Calculated properties

- TiMoCN [R3m], under 3 GPa pressure: r2SCAN cell length a 3.025 Å, unit cell dimension c 15.05 Å, volumetric mass density 7.093 g/cc, average nearest-neighbour interatomic distance 2.117 Å, minimum first-shell distance around C 2.103 Å, longest C bond length in the first coordination shell 2.120 Å
- Sc₅Ag₄In [P4/mmm]: MACE-MPA-0 (machine-learned potential) cell volume per atom 20.9 A^3/atom
- Mg₅BeNiO₈ [Immm]: GW (G₀W₀@HSE06) calculated band gap 4.74 eV
- Fe₃Co₂PtNi₆ [Pm]: PBEsol cell length a 5.029 Å, unit-cell parameter b 3.483 Å, unit cell dimension c 7.948 Å, volumetric mass density 10.44 g/cc, average nearest-neighbour interatomic distance 2.443 Å, conventional unit cell angle β 108.0 degrees
- Co4Sb4SeS3 [R3]: PBEsol calculated lowest direct bandgap 0.656 eV
- Mn₂Ir [C2/m]: PBEsol (remark: doubtful) average nearest-neighbour interatomic distance 2.429 Å, cell length a 9.218 Å, unit cell dimension c 6.032 Å
- V₂MoNi [P4/mmm], under 1.5 GPa pressure: HSE06 calculated band gap 0.00 eV
- Ca₂NiLi₃Ga₄ [P4̄m2]: MACE-MPA-0 (machine-learned potential) frequency of the lowest Γ-point optical mode (negative values denote imaginary frequencies) 39.68 cm⁻¹
- Cu₇Ni [Fm3̄m]: r2SCAN calculated band gap 0.00 eV
- NiNb₂S₄Se₂ [C2/m], sheared by +3.6% between the [001] and [010] axes: r2SCAN+D3(BJ) average nearest-neighbour interatomic distance 2.338 Å, minimum first-shell distance around S 2.172 Å, longest S bond length in the first coordination shell 2.597 Å
- Rb2PbCd2Se4 [C2/m]: PBEsol median of the optical transition energies 4.192 eV
- OsCl₄ (osmium tetrachloride) [Cmmm]: LDA (remark: doubtful: the gap is so narrow that the bands may be crossed or inverted) calculated band gap 0.06 eV
- LaCoNb₂O₇Br [P4/mmm], biaxially strained by +0.75% in the (001) plane: r2SCAN+SOC N(E) within ~0.4 eV of E_F 0.241 states/eV per atom, largest local magnetic moment (spin contribution) 2.637 Bohr magnetons, largest single-atom μ_orb (magnitude) 0.368 Bohr magnetons
- MgB4 [Pnma], +2.4% biaxial strain in the (001) plane: MS-PBEl (remark: doubtful: the gap is so narrow that the bands may be inverted) hole effective mass m_h* harmonically averaged over directions 0.190 m_e
- cubic aluminum antimonide: B3LYP calculated lowest direct bandgap 2.743 eV [lab value: smallest direct gap = 2.15 eV]
- TaFe₃ [Pm3̄m]: MACE-MPA-0 (machine-learned potential) formation energy per atom -0.04 eV atom⁻¹
- inverse Heusler Fe2CoSi [F-43m], +3% biaxial strain in the (001) plane: GAM N(E) within ~0.2 eV of E_F 0.717 states/eV per atom, ⟨v_F⟩ 3.581 10⁵ m/s, spin polarisation near the Fermi level -42.35 %, largest local magnetic moment (spin contribution) 2.815 Bohr magnetons, E_strain 14.87 meV per atom, average in-plane stress (tensile positive) 7.711 GPa
- MgPtGa [P6₃/mmc]: SCAN+rVV10 calculated band gap 0.00 eV
- Zn₇Al [Fm3̄m]: PBEsol (remark: without LO-TO splitting) maximum zone-center phonon frequency (no LO-TO splitting) 316 cm⁻¹
- C16H22N2O4S [P1], at 4 GPa: r2SCAN+D3(BJ) electron band mass 0.72 m_e
- Ca₂IrO₄ [I4/mmm]: LDA cell volume per atom 12.2 A^3/atom [lab value: Ca2IrO4 (P-62m): volume = 11.70 Å³/atom (diffraction)]
- YSc₂Al₂N₅ [R3m]: PET-OMAD-S (machine-learned potential) G_Hill 136.4 GPa, modulus of elasticity (Hill average) 334.2 GPa, stiffness matrix element C11 405.8 GPa, stiffness matrix element C12 117.7 GPa, stiffness matrix element C13 78.71 GPa, stiffness matrix element C33 460.0 GPa
- Mn₃Pt [Pm3̄n]: PBEsol (remark: not the ground state) magnetic moment 0.35 μB per atom
- Ta4AuHgC2 [P-6m2]: HSE06 (remark: doubtful: it includes the strain energy of another functional's geometry) formation energy per atom -0.49 eV atom⁻¹